Computed values

We ran PBEsol+SOC on the Mg₂Sc₂Co(101) surface (#139) (12.3 Å slab) and found that its electronic DOS in a window of about ±0.2 eV centered on the Fermi energy is 0.779 states/eV per atom, its maximum site-projected spin moment is 0.518 Bohr magnetons and its highest atom-resolved orbital moment m_L in absolute value is 0.022 Bohr magnetons. We ran r2SCAN+rVV10 on Fe substituting for Mn in H4MnPO5F (P-1) (1 in 4) and found that its total spin moment per cell is 19 Bohr magnetons and its maximum site-projected spin moment is 4.426 Bohr magnetons. When a neutral V_Ge center (site 9 of 14) in SnGe₇ (#6) (32 atoms/cell) is calculated with DFT-r2SCAN (remark: doubtful: a label or description may not fit the structure that was computed), the average displacement of first-nearest-neighbor atoms away from the defect site is -0.590 angstrom and the maximum host-atom displacement is 2.273 angstrom. We ran DFT-PBEsol on a P_Te center in Sc₇Te (#63) (on 1 of 4 sublattice sites) (remark: doubtful: it relaxed to a cell whose proportions differ from the given one's by over 8%) and found that its electronic DOS in a window of about ±0.4 eV centered on the Fermi energy is 1.336 states/eV per atom. When a Cd_Ag center (site 1 of 3) in Ag₂Cu (#164) (on 1 of 24 sublattice sites) is calculated with DFT-r2SCAN, the cell parameter a is 2.838 angstrom, the length of lattice vector c is 20.08 angstrom, the ⟨d_NN⟩ (dopant site, 12-fold coordination) is 2.888 angstrom and the volumetric strain based on volume per atom is 0.493 %. When the (10-10) surface of NbCrSi (P-62m) (11.4 Å film) is calculated with DFT-PBEsol, the electronic DOS in a window of about ±0.2 eV centered on the Fermi energy is 0.678 states/eV per atom, the spin polarization around the Fermi energy is -4.44 % and the maximum site-projected spin moment is 1.763 Bohr magnetons. When Bi substituting for Mo (site 2 of 2) in WMo2VSe8 (P3m1) (1 in 6) is calculated with DFT-PBEsol, the electronic DOS in a window of about ±0.4 eV centered on the Fermi energy is 0.254 states/eV per atom, the spin polarization around the Fermi energy is -13.08 %, the total spin moment per cell is 2.533 Bohr magnetons and the maximum site-projected spin moment is 1.134 Bohr magnetons. When MoRhCo2 (P3m1) is calculated with DFT-r2SCAN, the cell parameter a is 2.669 angstrom, the length of lattice vector c is 8.403 angstrom, the crystallographic density D_x is 10.15 g/cm^3, the average nearest-neighbor distance is 2.531 angstrom and the minimum interatomic distance is 2.409 angstrom. We ran HSE12 on the (110) surface of Sr4O3F2 (C2/m) (10.2 Å film) and found that its electron affinity χ is 1.24 eV. When a neutral Bᵢ center in MoPd₆Zn (#123) (32-atom simulation cell, with respect to the elemental phases) is calculated with r2SCAN+SOC (remark: doubtful: it includes the strain energy of another functional's geometry), the formation energy is 0.25 eV. We ran DFT-PBEsol on a neutral Au_Ge center in CaAu₂GaGe (#129) (30 atoms/cell) and found that its electronic DOS in a window of about ±0.4 eV centered on the Fermi energy is 0.416 states/eV per atom. When the (10-10) surface of MgVN2 (R-3m) (5.8 Å film) is calculated with HISS, the maximum site-projected spin moment is 1.593 Bohr magnetons. We ran DFT-HSE06 on ZrIn₇S₈ (#1) (middle impurity pair) and found that its calculated largest E_g near the Fermi energy is 0.660 eV and its calculated highest occupied to lowest unoccupied eigenvalue gap is 0.000 eV. When Ca₂Ni₃O₈ (#12) is calculated with DFT-PBEsol, the ΔH_f is -1.54 eV/atom. We ran DFT-r2SCAN on the Mg₃HfNi₄(110) surface (#123) (10.9 Å slab) and found that its electronic DOS in a window of about ±0.2 eV centered on the Fermi energy is 0.595 states/eV per atom. When the (11-20) surface of ZrCuAl (P-6m2) (6.3 Å film) is calculated with DFT-PBEsol, the electronic DOS in a window of about ±0.4 eV centered on the Fermi energy is 0.898 states/eV per atom. We ran BLYP on a Ge_Ga center in Mn₂IrGa (#123) (on 1 of 8 sublattice sites) (remark: not the ground state) and found that its total spin moment per cell is 41.37 Bohr magnetons and its maximum site-projected spin moment is 2.519 Bohr magnetons. We ran DFT-HSE06 on a Pb_Al center in gamma TiAl (on 1 of 16 sublattice sites) and found that its substitution energy is 0.92 eV. When S substituting for N (site 2 of 3) in Ga2Al3N5 (C2/m) (1 in 20) is calculated with DFT (LDA), the calculated largest E_g near the Fermi energy is 1.450 eV and the calculated highest occupied to lowest unoccupied eigenvalue gap is 0.000 eV. When Al0.6Ga0.4N (alloy, wurtzite, P63mc) is measured, the band gap is 4.72 eV (film, 295 K, optical transmission). We ran DFT-PBEsol on a Si_Al center in CePd₂Al₃ (#191) (5.56% Si doping) and found that its maximum site-projected spin moment is 0.334 Bohr magnetons. We ran mBEEF on the SrIrCuZn(112̄0) surface (#160) (4.3 Å slab) (remark: doubtful: it includes the strain energy of another functional's geometry) and found that its specific surface energy is 1.02 J/m². When the Pt₂B(010) surface (#70) (10.7 Å slab) is calculated with DFT-HSE06, the calculated VBM–CBM gap is 0.00 eV. When Ta₂Ti₃WRu₆ (#71) is calculated with DFT-r2SCAN, the electronic DOS in a window of about ±0.4 eV centered on the Fermi energy is 0.640 states/eV per atom and the ΔH_mix relative to Ta₅WRu₆ (Immm) and Ti₅WRu₆ (Immm) is 40.67 meV/atom. We ran DFT-PBEsol on a film with its surfaces parallel to the (101) planes of BaCo₂Si₂ (≈11-Å-thick layer with the outermost Si substituted by As, indices in the ordered crystal's lattice basis) and found that its calculated VBM–CBM gap is 0.00 eV.